Q: What does r²SCAN+rVV10 give for SnPaCs2Te4 in P2/m, No. 10?
A: The volume is 40.5 Å³/atom.

Q: What does r²SCAN+rVV10 give for C24H38Br2NiO2P2 in P-1, No. 2?
A: The volume is 9.1 Å³/atom.

Task: estimate the r2SCAN result for Pt5NiCr2 in Pbam, No. 55.
Answer: volume 14.3 Å³/atom

Task: estimate the r²SCAN+rVV10 result for C7H7ClN4O in P-1, No. 2.
Answer: volume 10.1 Å³/atom

Task: estimate the r²SCAN+rVV10 result for Cs2BaNpSe4 in P2/m.
Answer: volume 36.4 Å³/atom

Task: estimate the r2SCAN result for Ti3PtN2 in P63/mmc, No. 194.
Answer: volume 11.6 Å³/atom

Q: What does r²SCAN+U give for Ga2FeO4 in I41/amd, No. 141?
A: The volume is 10.6 Å³/atom.

Q: What does r2SCAN give for Ho5Ru19P12 in P-62m?
A: The volume is 14.7 Å³/atom.

Q: What does r2SCAN give for Sn2Au6Ca in P4/mmm, No. 123?
A: The volume is 21.6 Å³/atom.

Q: What does r2SCAN give for Hf3Sc2MgN6 in C2/m, No. 12?
A: The volume is 11.4 Å³/atom.

Task: estimate the r2SCAN result for ZrNbMo14 in Cmmm.
Answer: volume 16.1 Å³/atom

Task: estimate the r2SCAN result for SrPt2P2 in P4/nmm.
Answer: volume 18.1 Å³/atom

Q: What does r²SCAN+rVV10 give for Fr2Te in Fm-3m?
A: The volume is 60.8 Å³/atom.

Task: estimate the r2SCAN result for Hf2Rh5As in Pbam.
Answer: volume 15.1 Å³/atom

Q: What does r2SCAN give for InZnAu2 in P21/m, No. 11?
A: The volume is 18.8 Å³/atom.

Q: What does r2SCAN give for Al3PdCa2 in R-3m, No. 166?
A: The volume is 20.1 Å³/atom.

Task: estimate the r2SCAN result for KH2PO4 in I-42d.
Answer: volume 11.9 Å³/atom
When it is measured, the volume is 12.02 Å³/atom (diffraction).

Q: What does r2SCAN give for Sr3RhSn3 in C2/m?
A: The volume is 30.4 Å³/atom.

Task: estimate the r²SCAN+rVV10 result for KBr2F in P4/mmm, No. 123.
Answer: volume 26.5 Å³/atom

Q: What does r²SCAN+U give for CrFeAc2O6 in P4/mmm, No. 123?
A: The volume is 12.4 Å³/atom.

Task: estimate the r²SCAN+rVV10 result for K6CdTe4 in P63mc.
Answer: volume 39.3 Å³/atom

Task: estimate the r2SCAN result for PtMn2Nb in P4/mmm, No. 123.
Answer: volume 15.0 Å³/atom

Q: What does r2SCAN give for SrGd2F8 in C2/m?
A: The volume is 13.7 Å³/atom.

Task: estimate the r²SCAN+rVV10 result for C12H14O4S3 in P-1, No. 2.
Answer: volume 9.8 Å³/atom

Q: What does r²SCAN+U give for PuU2O6 in Immm, No. 71?
A: The volume is 13.5 Å³/atom.

Q: What does r2SCAN give for NiNaRbP2 in Cmcm, No. 63?
A: The volume is 22.2 Å³/atom.

Task: estimate the r2SCAN result for Sn5Ga2In5 in C2/m, No. 12.
Answer: volume 25.6 Å³/atom

Q: What does r2SCAN give for WCr4Pt in F-43m?
A: The volume is 12.7 Å³/atom.

Q: What does r2SCAN give for ZnCrY2C in P4/mmm, No. 123?
A: The volume is 19.4 Å³/atom.

Task: estimate the r2SCAN result for GaAu3La2Ge4 in P-4m2, No. 115.
Answer: volume 21.1 Å³/atom

Task: estimate the r2SCAN result for HfRhSr2O6 in C2/m, No. 12.
Answer: volume 12.8 Å³/atom

Task: estimate the r²SCAN+U result for Cu3In2P4O16 in P21/c, No. 14.
Answer: volume 11.8 Å³/atom
When it is measured, the volume is 11.76 Å³/atom (diffraction).